## hafnium orthosilicate (HfSiO4) [Cmmm]
HSEsol results
theoretical band gap: 3.46 eV
experimental value: HfSiO4 (amorphous): band gap 6.0 eV

## Ge3 S2 Se2 Sn1 [Pm], +3% (001) biaxial strain
rev-vdW-DF2 results
hole mass (harmonic mean over directions): 0.665 m_e
energy relative to the unstrained cell: 9.919 meV/atom
mean in-plane stress, positive in tension: 2.221 GPa

## SiCN2H5BrCl2 [Pmm2]
rev-vdW-DF2 results
lattice constant a: 5.459 Å
lattice constant b: 5.729 Å
lattice constant c: 5.741 Å
density: 2.071 g/cm³
mean distance to the nearest neighbour: 1.509 Å
shortest distance from C to its first shell of neighbours: 1.092 Å

## Al3 As2 Ga1 Sb2 [Cmm2]
HSE06@PBE results
theoretical band gap: 1.03 eV

## Al1 Ga1 O3 [Cm], -1.5% (001) biaxial strain
GGA-PBEsol results
lattice constant a: 11.86 Å
lattice constant b: 2.939 Å
lattice constant c: 5.792 Å
density: 4.904 g/cm³
mean distance to the nearest neighbour: 1.821 Å
shortest distance from Ga to its first shell of neighbours: 1.818 Å

## O8 Si1 Ti3 [Cmmm], [010], [100] shear strain component = +1.2%
rigid-ion Morse (force field) results
energy relative to the unstrained cell: 0.491 meV/atom
shear stress: 1.332 GPa

## CoTe [P63/mmc]
LDA results
density of states within about 0.2 eV of the Fermi level: 0.817 states/eV per atom
mean Fermi velocity: 3.902 10⁵ m/s

## As1 Ba1 F1 Zn1 [P4/nmm], uniaxial strain ∥ [100]: -2.4%
r²SCAN results
energy relative to the unstrained cell: 3.797 meV/atom
uniaxial stress, positive in tension: -2.404 GPa

## NbTiCo4 [F-43m]
SevenNet-0 (machine-learned potential) results
volume: 12.5 Å³/atom

## MgCdSe2 [P63mc]
HSE06@PBE results
theoretical band gap: 2.10 eV

## Ag4 Al5 Cu1 [P-6m2]
LDA (VWN) results
density of states within about 0.2 eV of the Fermi level: 0.239 states/eV per atom

## Co1 Fe6 Pd1 [Amm2]
SCAN results
net magnetic moment: 2.37 μB/atom

## ScTaBO [P-6m2]
MACE-MPA-0 (machine-learned potential) results
elastic constant C44: 126.1 GPa

## trilithium phosphate (Li3PO4) [Pnma]
PET-OMat-S+D3(BJ) (machine-learned potential) results
volume: 9.7 Å³/atom
experimental value: volume 9.93 Å³/atom (diffraction)

## Al1 Ga2 In1 O6 [R3], uniaxial strain ∥ [0001]: +1%
GGA-PBEsol results
mean transverse strain: -0.212 %

## RbKBrI [P4/mmm], +2.4% biaxial strain in the (001) plane
GW (G0W0 from PBE) results
theoretical smallest direct gap: 6.152 eV

## S1 Se1 Zr1 [P3m1]
rev-vdW-DF2 results
elastic constant C33: 42.24 GPa
elastic constant C44: 12.08 GPa

## Ni3Ag2CuSn2 [Pmm2], +1% biaxial strain in the (001) plane
LDA results
density of states within about 0.2 eV of the Fermi level: 0.494 states/eV per atom
energy relative to the unstrained cell: 0.593 meV/atom
mean in-plane stress, positive in tension: 0.526 GPa

## Mn6 Sc1 Sn6 [P6/mmm]
GGA-PBE results
lattice constant a: 5.405 Å
lattice constant c: 8.943 Å
experimental value: a = 5.465, c = 8.961 Å (powder X-ray diffraction)

## La1 Mg2 N4 Ta1 [I-4m2]
PET-OMat-S (machine-learned potential) results
volume: 13.1 Å³/atom

## ordered Mg0.5Zn0.5O [Cmmm], initial structure: Cmmm, form 1
GW (G0W0 from PBEsol) results
theoretical smallest direct gap: 3.731 eV
experimental value: Mg0.5Zn0.5O (alloy, P63mc): band gap 4.5 eV (film)

## Fe1 Ge1 Ni2 [P4/mmm], +2% (001) biaxial strain
r²SCAN results
remark: not the ground state; doubtful
energy relative to the unstrained cell: 6.459 meV/atom
mean in-plane stress, positive in tension: 4.346 GPa

## Co2 Ni1 Rh1 [Pmm2]
vdW-DF-C09 results
net magnetic moment: 1.16 μB/atom

## Hf2 Pd1 [I4/mmm]
GGA-PBEsol results
density of states within about 0.2 eV of the Fermi level: 0.600 states/eV per atom
mean Fermi velocity: 4.796 10⁵ m/s

## AlTaO4 [I41md]
GGA-PBEsol results
lowest optical phonon at the zone centre (negative if imaginary): 98.23 cm⁻¹
mean electronic relative permittivity: 4.745
long-wavelength refractive index (mean over directions): 2.178
birefringence (extraordinary less ordinary index): 0.027

## Ge1 N2 O1 Si1 [Cc], -3% (001) biaxial strain
GGA-PBE results
longest distance from O to its first shell of neighbours: 1.768 Å
strain normal to the (001) plane: 0.526 %

## YAlO3 [R-3c], at 4 GPa
r²SCAN results
theoretical band gap: 5.70 eV

## As1 Cd1 P1 Sn1 [R3m], uniaxial strain ∥ [0001]: -2.4%
PBE+D3 results
density of states within about 0.2 eV of the Fermi level: 0.227 states/eV per atom
mean Fermi velocity: 3.509 10⁵ m/s
energy relative to the unstrained cell: 3.669 meV/atom
uniaxial stress, positive in tension: -1.786 GPa

## sodium iodide (NaI) [Fm-3m], +2.4% (001) biaxial strain
LDA results
energy relative to the unstrained cell: 5.272 meV/atom
mean in-plane stress, positive in tension: 1.072 GPa

## ordered MoS0.5Se1.5, 2D form, uniaxially strained by +2% along a shortest lattice vector
HSE results
remark: doubtful
electron affinity: 3.85 eV

## Pb3ZrTi2O9 [Cmmm], at 4 GPa
r²SCAN results
mean electron effective mass: 0.74 m_e

## Ag1 In2 S4 [I4/mmm]
PET-OMat-S (machine-learned potential) results
volume: 23.6 Å³/atom